{"formula": "ReSeTe3Zr", "sg": "P3m1, trigonal", "xc": "HSE", "calculated electronic band gap [eV]": 0.00}
{"formula": "FMgO2Sb", "sg": "P21/m, monoclinic", "case": "ε_[001] = -2%, uniaxial", "xc": "vdW-DF", "V/N [Å³ per atom]": 15.1}
{"formula": "CuMoZn", "sg": "P4mm, tetragonal", "xc": "HSE", "mean density of states in a window of roughly ±0.2 eV centred on E_F [states/eV per atom]": 0.394}
{"formula": "ZrGe2O6", "sg": "P-31m", "case": "+6.75% shear strain between [11-20] and [0001]", "xc": "HISS+SOC", "calculated electronic band gap [eV]": 6.03}
{"formula": "NaKInGaF6", "sg": "F-43m", "xc": "rev-vdW-DF2", "V/N [Å³ per atom]": 14.9}
{"formula": "In", "sg": "I4/mmm, tetragonal", "xc": "BLYP", "remark": "doubtful", "calculated electronic band gap [eV]": 0.00, "lab value": "band gap 0 eV (a metal, no gap)"}
{"formula": "cuprite Cu2O", "case": "ε_[111] = +0.75%, uniaxial", "xc": "r²SCAN", "calculated electronic band gap [eV]": 0.78, "lab value": "unstrained Cu2O (Pn-3m): band gap 2.17 eV (300 K, direct)"}
{"formula": "AlCuMg", "sg": "Cmcm, orthorhombic", "xc": "EAM (force field)", "bulk modulus K [GPa]": 73}
{"formula": "B2Ir", "sg": "Pmmn, orthorhombic", "xc": "RPA@r2SCAN", "formation energy [eV per atom]": -0.04}
{"formula": "RhTi3", "sg": "Cmcm, orthorhombic", "xc": "HSE", "calculated electronic band gap [eV]": 0.00}
{"formula": "TlIrS2", "sg": "R-3m", "xc": "LDA", "mean density of states in a window of roughly ±0.2 eV centred on E_F [states/eV per atom]": 0.241, "Fermi velocity averaged over the Fermi surface [10⁵ m/s]": 3.162}
{"formula": "AgIn2LiSe4", "sg": "I-4, tetragonal", "case": "in the NaLiIn2Se4 lattice", "xc": "GGA-PBEsol", "remark": "doubtful", "average ε_∞": 7.822, "static refractive index n(0) averaged over directions": 2.797}
{"formula": "Al2Ge2O7", "sg": "C2/m, monoclinic", "xc": "GGA-PBEsol", "Debye temperature from elastic constants [K]": 624.3}
{"formula": "MgTi2Zr", "sg": "P4mm, tetragonal", "xc": "PET-MAD-S 1.6 (machine-learned potential)", "elastic stiffness coefficient c44 [GPa]": 52.19, "Poisson's ratio ν_H in the Hill approximation": 0.330, "v_L (polycrystal) [km s⁻¹]": 5.008, "polycrystalline transverse sound velocity [km s⁻¹]": 2.521, "Debye temperature from elastic constants [K]": 309.7}
{"formula": "NZr2", "sg": "P-31m, trigonal", "case": "in the Zr2O lattice", "xc": "r2SCAN+D3(BJ)", "mean density of states in a window of roughly ±0.2 eV centred on E_F [states/eV per atom]": 0.796}
{"formula": "O4ScTa", "sg": "I-4m2, tetragonal", "xc": "TASK", "hole effective mass (harmonic mean over directions) [mₑ]": 1.913}